DFT results

With HSE, we obtain for orthorhombic BaAgSeF (space group Cmme) a V/N of 24.1 Å³/atom.

Calculations on Mn2Co4BeSi (space group P4/mmm) with GGA-PBE yield a V/N of 10.6 Å³/atom.

Calculations on monoclinic GeBr3 (space group C2/m) with HSE06+D3 yield a V/N of 34.2 Å³/atom.

With r²SCAN, we obtain for hexagonal Fe3Co3Pt2 (space group P-6m2) a V/N of 12.6 Å³/atom.

With r²SCAN, we obtain for RbBaBi2O6 (space group Fm-3m) a V/N of 15.8 Å³/atom.

Calculations on tetragonal LaNi2GaSi (space group I4mm) with r²SCAN yield a V/N of 17.0 Å³/atom.

With r2SCAN+rVV10, we obtain for BaAg2Hg2S4 (space group P4/nbm) a V/N of 27.6 Å³/atom.

Calculations on tetragonal LiAgF4 (space group I-4) with r²SCAN yield a V/N of 14.1 Å³/atom.

Calculations on tetragonal Li5Cu2Al (space group P4mm) with GGA-PBE yield a V/N of 15.9 Å³/atom.

Calculations on hexagonal LaAuGe (space group P6_3mc) with GGA-PBE yield a V/N of 24.1 Å³/atom. When it is measured, the volume is 23.45 Å³/atom (diffraction).

Calculations on triclinic NaAgAs2S4 (space group P1) with r²SCAN yield a V/N of 22.5 Å³/atom.

With r2SCAN+rVV10, we obtain for orthorhombic HoScO2Br2 (space group Pmmn) a V/N of 20.1 Å³/atom.

With r2SCAN+U+rVV10, we obtain for monoclinic MnSbF8 (space group C2/c) a V/N of 13.9 Å³/atom.

With r²SCAN, we obtain for hexagonal Ti2Cd7B2 (space group P-6m2) a V/N of 17.4 Å³/atom.

With r2SCAN+D4, we obtain for trigonal MoSeS (space group P3m1) a V/N of 19.5 Å³/atom.

Calculations on SiBPO6 (space group P1) with r²SCAN yield a V/N of 10.5 Å³/atom.